DFT results

According to PET-OMat-S (machine-learned potential), Ba5AgZn4 (space group P4/mmm) has a compression modulus of 21 GPa.
At the PET-OMAD-S (machine-learned potential) level, ZrTa3Ga2 (space group Fmm2, orthorhombic) shows a compression modulus of 157 GPa.
According to DFT (PBEsol), AgZnPSO3 (space group P1, triclinic) has a compression modulus of 57 GPa.
According to EAM (force field), W3Ag (space group Immm, orthorhombic) (remark: doubtful: it relaxed to a cell whose proportions differ from the given one's by over 8%) has a compression modulus of 274 GPa.
At the MACE-MPA-0 (machine-learned potential) level, ZnCo3Te4O12 (space group P-1, triclinic) (remark: not the ground state) shows a compression modulus of 94 GPa.
According to DFT (PBEsol), KTlCl2 (space group Fm-3m) has a compression modulus of 26 GPa.
According to PET-OMAD-S (machine-learned potential), AuCu2InSn4 (space group P-3m1, trigonal) has a compression modulus of 68 GPa.
According to DFT (PBEsol), Y5PdCu4 (space group P4/mmm, tetragonal) has a compression modulus of 82 GPa.
At the r2SCAN meta-GGA level, CaAuMg2Ga (space group Fmm2, orthorhombic) shows a compression modulus of 53 GPa.
At the EAM (force field) level, TaAg3Pt5 (space group Imm2) shows a compression modulus of 206 GPa.
According to HSE06 hybrid DFT, TiNb2Si3Ge3 (space group C2) has a compression modulus of 167 GPa.
According to r2SCAN meta-GGA, ZnCuS2 (space group P-4m2, tetragonal) has a compression modulus of 83 GPa.
According to r2SCAN meta-GGA, AlGa5P2As4 (space group C2/m, monoclinic) has a compression modulus of 86 GPa.
At the MACE-MPA-0 (machine-learned potential) level, YNi2Cu4 (space group I4/mmm, tetragonal) shows a compression modulus of 114 GPa.
At the r2SCAN meta-GGA level, half-Heusler ZrNiGe (space group F-43m, cubic) shows a compression modulus of 149 GPa.
At the SevenNet-l3i5 (machine-learned potential) level, NbW3Mo2 (space group Imma, orthorhombic) shows a compression modulus of 268 GPa.
At the r2SCAN meta-GGA level, MnFe7Pt3Ni3 (space group P4mm, tetragonal) (remark: doubtful: the cell is unstable against strain in DFT) shows a compression modulus of 186 GPa.
According to PET-OMAD-S+D3(BJ) (machine-learned potential), Ba2Ga2Al2Se5S3 (space group P1) has a compression modulus of 34 GPa.
At the DFT (PBEsol) level, Sc6InN7 (space group I4/mmm, tetragonal) shows a compression modulus of 207 GPa.
At the DFT (PBEsol) level, Ti4RhAg (space group P4/mmm, tetragonal) shows a compression modulus of 146 GPa.
According to DFT (PBEsol), Ga3AlN3As (space group Pm, monoclinic) has a compression modulus of 138 GPa.
At the EAM (force field) level, TaW5Mo (space group Fmm2, orthorhombic) shows a compression modulus of 286 GPa.
According to MACE-MPA-0 (machine-learned potential), MgCdTaPd9 (space group I4/mmm, tetragonal) has a compression modulus of 143 GPa.
At the EAM (force field) level, Ta2TiNi3Al18 (space group C2, monoclinic) shows a compression modulus of 82 GPa.
At the DFT (PBEsol) level, BaAg2Bi2 (space group P21/m, monoclinic) shows a compression modulus of 53 GPa.
According to MACE-MPA-0+D3(BJ) (machine-learned potential), Ca2PtO4 (space group Pbam, orthorhombic) has a compression modulus of 127 GPa.
According to PET-OMat-S (machine-learned potential), Fe3Ru5Co2Ni4 (space group Amm2) has a compression modulus of 141 GPa.
According to PET-OMat-S (machine-learned potential), Fe13InGa2 (space group Amm2) has a compression modulus of 124 GPa.
At the HISS level, KAcCl4 (space group P4/mmm, tetragonal) shows a compression modulus of 28 GPa.
At the PET-OMat-S (machine-learned potential) level, CsK3NiO4 (space group Cm) shows a compression modulus of 19 GPa.
According to DFT (PBEsol), Y2LuScO6 (space group P21/c, monoclinic) has a compression modulus of 168 GPa.
At the rigid-ion Morse (force field) level, CaZrO3 (space group R-3, rhombohedral) shows a compression modulus of 142 GPa. When CaZrO3 (Pnma) is measured, the bulk modulus is 154 GPa (high-pressure diffraction).